DFT results

According to PBE+D3(BJ), a nanosheet of 1T-Nb2CS2 (space group P-3m1, #164) (2 layers) has an electronic density of states near the Fermi level (within about 0.2 eV) of 0.279 states/eV per atom.

At the PBEsol level, 4H hexagonal Ag shows an electronic density of states near the Fermi level (within about 0.2 eV) of 0.270 states/eV per atom and a Fermi-surface average of vF of 13.61 10⁵ m/s.

At the PBEsol level, the L21 Co2MnSi(110) surface (7.9 Å film) shows an electronic density of states near the Fermi level (within about 0.2 eV) of 0.695 states/eV per atom, a spin polarisation in the vicinity of the Fermi level of 15.49 % and a maximum atom-resolved spin moment of 3.356 Bohr magnetons.

According to PBE, the (110) surface of Ti2CN (space group P4/mmm) (6.4 Å film) has an electronic density of states near the Fermi level (within about 0.2 eV) of 0.308 states/eV per atom.

At the PBEsol level, NbMo2 (space group Fmmm) shows an electronic density of states near the Fermi level (within about 0.2 eV) of 0.535 states/eV per atom and a Fermi-surface average of vF of 7.794 10⁵ m/s.

At the PBE level, LaPtGe (space group I41md) shows an electronic density of states near the Fermi level (within about 0.2 eV) of 0.630 states/eV per atom.

According to LDA, VMnN (space group I41md, #109) (remark: doubtful) has an electronic density of states near the Fermi level (within about 0.2 eV) of 0.730 states/eV per atom and a spin polarisation in the vicinity of the Fermi level of -12.47 %.

According to r²SCAN+rVV10, the (100) surface of WMoN2 (space group Imm2) (7.2 Å film) has an electronic density of states near the Fermi level (within about 0.2 eV) of 0.569 states/eV per atom.

At the PBEsol level, CuAl2SiN4 (space group P-6m2) shows an electronic density of states near the Fermi level (within about 0.2 eV) of 0.184 states/eV per atom, a Voigt–Reuss–Hill shear modulus of 90.06 GPa, a modulus of elasticity (Hill average) of 236.5 GPa, a C11 of 363.9 GPa, a C12 of 227.4 GPa and a C13 of 108.4 GPa.

At the PBE level, LiMnAs (space group P4/nmm) (remark: not the ground state) shows an electronic density of states near the Fermi level (within about 0.2 eV) of 0.626 states/eV per atom, a spin polarisation in the vicinity of the Fermi level of -26.01 % and a maximum atom-resolved spin moment of 1.730 Bohr magnetons. When LiMnAs (tetragonal, antiferromagnetic, P4/nmm) is measured, the ordered moment is 3.72 μB (for Mn, 1.6 K, neutron powder diffraction).

According to LDA, rocksalt HfN has an electronic density of states near the Fermi level (within about 0.2 eV) of 0.310 states/eV per atom and a Fermi-surface average of vF of 10.80 10⁵ m/s.

According to r2SCAN, the MoAl12(001) surface (space group Im-3, #204) (3.8 Å film) has an electronic density of states near the Fermi level (within about 0.2 eV) of 0.629 states/eV per atom.

At the r2SCAN level, a film with its surfaces parallel to the (111) planes of Mo (about 10 Å thick, with W for the outermost Mo) shows an electronic density of states near the Fermi level (within about 0.2 eV) of 0.626 states/eV per atom.

At the PBEsol level, the Cr2AlAs(100) surface (space group P21, #4) (14.0 Å film) shows an electronic density of states near the Fermi level (within about 0.2 eV) of 0.795 states/eV per atom, a spin polarisation in the vicinity of the Fermi level of 2.10 % and a maximum atom-resolved spin moment of 1.661 Bohr magnetons.

According to RPBE, the CoPd2Ni(110) surface (space group Pmm2, #25) (10.6 Å film) has an electronic density of states near the Fermi level (within about 0.2 eV) of 1.197 states/eV per atom, a spin polarisation in the vicinity of the Fermi level of -71.00 % and a maximum atom-resolved spin moment of 2.018 Bohr magnetons.

According to PBEsol, ZrPtSi2 (space group Pmn21, #31) has an electronic density of states near the Fermi level (within about 0.2 eV) of 0.266 states/eV per atom.

At the PBEsol level, the B2 RhAl(110) surface (8.5 Å film) shows an electronic density of states near the Fermi level (within about 0.2 eV) of 0.417 states/eV per atom.

At the PBE level, HfP (space group Fm-3m, #225) shows an electronic density of states near the Fermi level (within about 0.2 eV) of 0.412 states/eV per atom and a Fermi-surface average of vF of 8.905 10⁵ m/s.

According to LDA, Co3Pd (space group Imm2, #44) has an electronic density of states near the Fermi level (within about 0.2 eV) of 0.920 states/eV per atom, a Fermi-surface average of vF of 3.230 10⁵ m/s, a spin polarisation in the vicinity of the Fermi level of -68.42 % and a maximum atom-resolved spin moment of 1.687 Bohr magnetons.

At the PBEsol level, PdNi2 (space group P-3m1, #164) shows an electronic density of states near the Fermi level (within about 0.2 eV) of 1.646 states/eV per atom, a Fermi-surface average of vF of 2.579 10⁵ m/s, a spin polarisation in the vicinity of the Fermi level of -77.41 %, a maximum atom-resolved spin moment of 0.786 Bohr magnetons, a Voigt–Reuss–Hill shear modulus of 86.74 GPa and a modulus of elasticity (Hill average) of 228.7 GPa.

According to PBEsol, the β-SrSi2(110) surface (space group I41/amd, #141) (10.9 Å film) has an electronic density of states near the Fermi level (within about 0.2 eV) of 0.385 states/eV per atom.

At the PBE level, the ZrTa5C6(100) surface (space group C2/m, #12) (4.8 Å film) shows an electronic density of states near the Fermi level (within about 0.2 eV) of 0.674 states/eV per atom.

At the PBE level, the Ti4O5(100) surface (space group I4/m, #87) (10.0 Å film) shows an electronic density of states near the Fermi level (within about 0.2 eV) of 0.377 states/eV per atom.

According to PBEsol, the (110) surface of TiRuNiGa (space group P4mm) (8.7 Å film) has an electronic density of states near the Fermi level (within about 0.2 eV) of 0.499 states/eV per atom.